First-principles data

PBEsol predicts that rhombohedral HgTe$_{2}$Zn (space group R3m, rhombohedral) ((0001) biaxial strain, ε = +2%) has a unit-cell edge length a of 4.536 angstrom, a c lattice constant of 21.54 angstrom, a volumetric mass density of 6.766 g/cm³, an average nearest-neighbor distance of 2.696 angstrom, a shortest Hg–X distance (X in the first shell) of 2.805 angstrom and a longest Hg–neighbour distance in the first coordination sphere of 2.809 angstrom.
PBEsol predicts that orthorhombic Ir$_{2}$NiPtSi$_{4}$ (space group Amm2, orthorhombic) has a unit-cell edge length a of 3.567 angstrom, a b-axis lattice constant of 5.892 angstrom, a c lattice constant of 10.00 angstrom, a volumetric mass density of 11.86 g/cm³, an average nearest-neighbor distance of 2.392 angstrom and a shortest Ir–X distance (X in the first shell) of 2.439 angstrom.
r2SCAN predicts that CdSnSiGeO7 (space group P1) has a unit-cell edge length a of 4.758 angstrom, a b-axis lattice constant of 5.487 angstrom, a c lattice constant of 5.522 angstrom, a volumetric mass density of 5.363 g/cm³, an average nearest-neighbor distance of 1.757 angstrom and a shortest O–X distance (X in the first shell) of 1.610 angstrom.
PBE+D3(BJ) gives rhombohedral Ga$_{4}$SSe$_{2}$Te (space group R3m, rhombohedral) ((0001) biaxial strain, ε = -2.4%) a unit-cell edge length a of 3.722 angstrom, a c lattice constant of 48.39 angstrom, a volumetric mass density of 5.120 g/cm³, an average nearest-neighbor distance of 2.450 angstrom, a shortest Ga–X distance (X in the first shell) of 2.384 angstrom and a longest Ga–neighbour distance in the first coordination sphere of 2.589 angstrom.
r2SCAN predicts that W2Mo5N7 (space group P-6m2) (+1% biaxial strain in the (0001) plane) has a unit-cell edge length a of 2.894 angstrom, a c lattice constant of 19.90 angstrom, a volumetric mass density of 10.87 g/cm³, an average nearest-neighbor distance of 2.179 angstrom, a shortest N–X distance (X in the first shell) of 2.161 angstrom and a longest N–neighbour distance in the first coordination sphere of 2.235 angstrom.
PBE+U gives Rb2Co3ZrF12 (space group R-3m) a unit-cell edge length a of 7.459 angstrom and a c lattice constant of 19.60 angstrom.
PBE predicts that LiScF4 (space group R-3m) has a unit-cell edge length a of 3.718 angstrom, a c lattice constant of 17.25 angstrom, a volumetric mass density of 3.085 g/cm³, an average nearest-neighbor distance of 2.120 angstrom, a shortest Sc–X distance (X in the first shell) of 1.994 angstrom and a longest Sc–neighbour distance in the first coordination sphere of 2.208 angstrom.
PBE predicts that dwornikite (H$_{2}$NiO$_{5}$S) (+2% uniaxial deformation along [001]) has a unit-cell edge length a of 6.751 angstrom, a b-axis lattice constant of 7.764 angstrom, a c lattice constant of 7.642 angstrom, a volumetric mass density of 3.207 g/cm³, an average nearest-neighbor distance of 1.393 angstrom and a shortest S–X distance (X in the first shell) of 1.479 angstrom. Measurements on H2NiO5S (monoclinic kieserite type (alpha), C2/c) find a = 6.829, b = 7.605, c = 7.463 Å (single crystal, 293 K, C2/c setting, single-crystal XRD, on the paper's own axes). Measurements on unstrained H2NiO5S (monoclinic, C2/c) find a density of 3.357 g/cm³ (293 K, X-ray density, powder X-ray diffraction).
PBEsol predicts that trigonal LaLuO$_{3}$ (space group P3m1, trigonal) has a unit-cell edge length a of 3.748 angstrom, a c lattice constant of 5.873 angstrom, a volumetric mass density of 8.412 g/cm³, an average nearest-neighbor distance of 2.270 angstrom, a shortest Lu–X distance (X in the first shell) of 2.143 angstrom and a longest Lu–neighbour distance in the first coordination sphere of 2.196 angstrom.
PBEsol predicts that Ru2CoPdSi8 (space group R3m) has a unit-cell edge length a of 3.786 angstrom, a c lattice constant of 41.73 angstrom, a volumetric mass density of 5.696 g/cm³, an average nearest-neighbor distance of 2.373 angstrom, a shortest Si–X distance (X in the first shell) of 2.232 angstrom and a longest Si–neighbour distance in the first coordination sphere of 2.720 angstrom.
PBE predicts that PtCu2Al (space group C2/m) (+2% uniaxial strain along [100]) has a unit-cell edge length a of 9.376 angstrom, a b-axis lattice constant of 2.808 angstrom, a c lattice constant of 4.348 angstrom, a volumetric mass density of 10.63 g/cm³, an average nearest-neighbor distance of 2.586 angstrom and a shortest Al–X distance (X in the first shell) of 2.588 angstrom.
PBEsol predicts that hexagonal FeSb (space group P6$_{3}$/mmc, hexagonal) (non-spin-polarized) has a unit-cell edge length a of 3.929 angstrom, a volumetric mass density of 8.952 g/cm³ and an average nearest-neighbor distance of 2.523 angstrom. In the lab, FeSb (NiAs type, P63/mmc) shows a = 4.072, c = 5.14 Å (298 K). In the lab, FeSb (hexagonal, P63/mmc) shows a density of 8.05 g/cm³ (X-ray diffraction).
r2SCAN predicts that hexagonal CaCuP (space group P6$_{3}$/mmc, hexagonal) ((0001) biaxial strain, ε = +1%) has a unit-cell edge length a of 4.054 angstrom, a c lattice constant of 7.845 angstrom, a volumetric mass density of 4.003 g/cm³, an average nearest-neighbor distance of 2.578 angstrom, a shortest Ca–X distance (X in the first shell) of 3.054 angstrom and a longest Ca–neighbour distance in the first coordination sphere of 3.054 angstrom. In experiments on unstrained CaCuP (P63/mmc), a = 4.06, c = 7.811 Å (powder XRD).
PBEsol gives monoclinic GeN$_{2}$OSi (space group P2$_{1}$, monoclinic) a unit-cell edge length a of 5.372 angstrom, a b-axis lattice constant of 4.988 angstrom, a c lattice constant of 5.388 angstrom, a volumetric mass density of 3.725 g/cm³ and an average nearest-neighbor distance of 1.699 angstrom.
r2SCAN predicts that orthorhombic Ba$_{2}$O$_{9}$SrTi$_{3}$ (space group Cmmm, orthorhombic) (at a pressure of 4 GPa) has a unit-cell edge length a of 5.579 angstrom, a b-axis lattice constant of 16.72 angstrom, a c lattice constant of 3.941 angstrom, a volumetric mass density of 5.870 g/cm³, an average nearest-neighbor distance of 2.128 angstrom and a shortest Ti–X distance (X in the first shell) of 1.958 angstrom.
PBEsol predicts that orthorhombic BrIn$_{2}$P (space group Ima2, orthorhombic) has a unit-cell edge length a of 6.691 angstrom, a b-axis lattice constant of 7.837 angstrom, a c lattice constant of 8.106 angstrom, a volumetric mass density of 5.321 g/cm³ and an average nearest-neighbor distance of 2.780 angstrom.
PBEsol gives tetragonal MoO$_{12}$W$_{3}$ (space group I4mm, tetragonal) (at a pressure of 6 GPa) a unit-cell edge length a of 7.467 angstrom, a c lattice constant of 7.744 angstrom, a volumetric mass density of 6.457 g/cm³, an average nearest-neighbor distance of 1.819 angstrom, a shortest Mo–X distance (X in the first shell) of 1.734 angstrom and a longest Mo–neighbour distance in the first coordination sphere of 1.878 angstrom.
PBE predicts that cubic Ge$_{6}$Hf$_{4}$Ni$_{7}$ (space group Im$\bar{3}$m, cubic) has a unit-cell edge length a of 7.900 angstrom.
r2SCAN gives tetragonal Hf$_{2}$O$_{9}$Pb$_{3}$Ti (space group P4/mmm, tetragonal) a unit-cell edge length a of 4.075 angstrom, a c lattice constant of 12.13 angstrom, a volumetric mass density of 9.650 g/cm³ and an average nearest-neighbor distance of 2.170 angstrom.
PBE predicts that Hf3BC2 (space group I4/mmm) (at 4 GPa) has a unit-cell edge length a of 3.310 angstrom, a c lattice constant of 14.00 angstrom, a volumetric mass density of 12.35 g/cm³, an average nearest-neighbor distance of 2.292 angstrom, a shortest B–X distance (X in the first shell) of 2.340 angstrom and a longest B–neighbour distance in the first coordination sphere of 2.376 angstrom.
PBE predicts that rhombohedral AlO$_{6}$Pr$_{2}$Ti (space group R$\bar{3}$, rhombohedral) (-0.5% uniaxial deformation along [0001]) has a unit-cell edge length a of 5.487 angstrom, a c lattice constant of 13.21 angstrom, a volumetric mass density of 6.548 g/cm³, an average nearest-neighbor distance of 2.029 angstrom, a shortest Pr–X distance (X in the first shell) of 2.474 angstrom and a longest Pr–neighbour distance in the first coordination sphere of 2.474 angstrom.
PBE+U gives monoclinic CoMgO$_{2}$ (space group P2$_{1}$/m, monoclinic) a unit-cell edge length a of 7.387 angstrom, a b-axis lattice constant of 3.000 angstrom, a c lattice constant of 7.392 angstrom and a β (conventional cell) of 108.3 °.
PBEsol gives trigonal GaInP$_{2}$ (space group P3m1, trigonal) a unit-cell edge length a of 3.986 angstrom, a c lattice constant of 13.20 angstrom, a volumetric mass density of 4.507 g/cm³ and an average nearest-neighbor distance of 2.420 angstrom.
PBEsol gives monoclinic Cd$_{2}$Mg (space group C2/m, monoclinic) ((001) biaxial strain, ε = +2%) a unit-cell edge length a of 11.60 angstrom, a b-axis lattice constant of 3.180 angstrom, a c lattice constant of 7.152 angstrom, a volumetric mass density of 6.556 g/cm³, an average nearest-neighbor distance of 3.032 angstrom and a shortest Cd–X distance (X in the first shell) of 3.021 angstrom.
PBE predicts that tetragonal C$_{2}$Sr (+1.5% uniaxial deformation along [110]) has a unit-cell edge length a of 4.143 angstrom, a c lattice constant of 6.799 angstrom, a volumetric mass density of 3.178 g/cm³, an average nearest-neighbor distance of 1.764 angstrom, a shortest C–X distance (X in the first shell) of 1.262 angstrom and a longest C–neighbour distance in the first coordination sphere of 1.262 angstrom. When unstrained C2Sr (I4/mmm) is measured, the density is 3.19 g/cm³ (pycnometry). When unstrained C2Sr (tetragonal, CaC2 type, I4/mmm) is measured, a = 4.121, c = 6.755 Å.
PBE gives orthorhombic Sn$_{2}$Ti$_{2}$Zn$_{2}$Zr (space group Fmmm, orthorhombic) ((010) biaxial strain, ε = -3%) a unit-cell edge length a of 5.429 angstrom, a b-axis lattice constant of 9.722 angstrom, a c lattice constant of 9.486 angstrom, a volumetric mass density of 7.365 g/cm³, an average nearest-neighbor distance of 2.696 angstrom and a shortest Ti–X distance (X in the first shell) of 2.714 angstrom.
PBE predicts that tetragonal AuCoFe$_{2}$ (space group P4/mmm, tetragonal) ((110) biaxial strain, ε = -3%) has a unit-cell edge length a of 3.070 angstrom, a volumetric mass density of 11.90 g/cm³, an average nearest-neighbor distance of 2.437 angstrom, a shortest Au–X distance (X in the first shell) of 2.620 angstrom, a longest Au–neighbour distance in the first coordination sphere of 3.070 angstrom and an out-of-plane strain normal to (110) of 2.152 %.
PBE gives rhombohedral AlGa$_{2}$LuO$_{6}$ (space group R3, rhombohedral) a unit-cell edge length a of 5.186 angstrom, a c lattice constant of 13.58 angstrom, a volumetric mass density of 6.889 g/cm³, an average nearest-neighbor distance of 1.958 angstrom, a shortest Lu–X distance (X in the first shell) of 2.148 angstrom and a longest Lu–neighbour distance in the first coordination sphere of 2.348 angstrom.
LDA gives rhombohedral Br$_{3}$Cs$_{2}$F$_{3}$Tl$_{2}$ (space group R3m, rhombohedral) a unit-cell edge length a of 7.311 angstrom, a c lattice constant of 17.49 angstrom, a volumetric mass density of 5.976 g/cm³ and an average nearest-neighbor distance of 2.581 angstrom.
PBEsol gives trigonal Cd$_{5}$S$_{3}$Se$_{3}$Zn (space group P3m1, trigonal) a unit-cell edge length a of 4.150 angstrom, a c lattice constant of 20.42 angstrom, a volumetric mass density of 5.236 g/cm³ and an average nearest-neighbor distance of 2.513 angstrom.
PBEsol predicts that orthorhombic Si$_{8}$Ti$_{3}$Zr (space group C222, orthorhombic) has a unit-cell edge length a of 4.841 angstrom, a b-axis lattice constant of 8.626 angstrom, a c lattice constant of 8.308 angstrom, a volumetric mass density of 4.399 g/cm³ and an average nearest-neighbor distance of 2.557 angstrom.
PBE predicts that orthorhombic PbSiSn$_{2}$ (space group Pmm2, orthorhombic) ((001) biaxial strain, ε = +1.5%) has a unit-cell edge length a of 4.588 angstrom, a b-axis lattice constant of 4.656 angstrom, a c lattice constant of 6.439 angstrom, a volumetric mass density of 5.706 g/cm³, an average nearest-neighbor distance of 2.764 angstrom and a shortest Si–X distance (X in the first shell) of 2.708 angstrom.